First-principles data

When Zn4GeSi3N8 [P-4] (+1.6% biaxial strain in the (110) plane) is calculated with PBE0@PBE, the theoretical minimum direct band gap is 4.995 eV. When ordered Sn₀.₅Ge₀.₂₅Si₀.₂₅O₂ [R3m] is calculated with HSE06@PBE, the theoretical minimum direct band gap is 4.402 eV. When ordered In₀.₆Ga₀.₂Al₀.₂N [R3m] is calculated with mBJ, the theoretical minimum direct band gap is 1.224 eV. We ran HSE06@PBE on GaAlO₃ [R3c] and found that its theoretical minimum direct band gap is 5.383 eV. When GaAlO3 (alloy, R-3c) is measured, the band gap is 6.45 eV (film, XPS energy-loss onset). We ran GW (G0W0@PBEsol) on tin dioxide [I4₁/amd] (constrained to the TiO₂ lattice) and found that its theoretical minimum direct band gap is 6.396 eV. Experiment gives SnO2 (P42/mnm) a band gap of 3.5 eV (n-type electrode). We ran LDA on ScGa₂In₃N₆ [C2/m] and found that its theoretical minimum direct band gap is 1.656 eV. When 1T-hafnium diselenide [P3̄m1] is calculated with GW (G0W0@PBE), the theoretical minimum direct band gap is 2.357 eV. When it is measured, the smallest direct gap is 2.02 eV (1T, reflectivity). When boron nitride [P6̄m2] (-1.6% isotropic strain within the (0001) plane) is calculated with HSE06@PBE, the theoretical minimum direct band gap is 5.970 eV. As measured, BN (hexagonal (layered), P63/mmc) has a smallest direct gap of 6.42 eV (film, 300 K, photocurrent excitation spectroscopy). We ran HSE on SrPbTi₂O₆ [P4/mmm] (+2.4% isotropic strain within the (001) plane) and found that its theoretical minimum direct band gap is 3.283 eV. We ran HSE06+D3(BJ) on wurtzite lithium iodide and found that its theoretical minimum direct band gap is 5.373 eV. Measurements on LiI (P63mc) find an optical gap of 6.12 eV (film, exciton spectrum). We ran HSE06@PBE on MgGeF4 [Pmn21] and found that its theoretical minimum direct band gap is 5.629 eV. We ran HSE06@PBE on a sheet of Pt₃SeS₅ (ε_biax = +1.5% in plane) and found that its theoretical minimum direct band gap is 2.597 eV.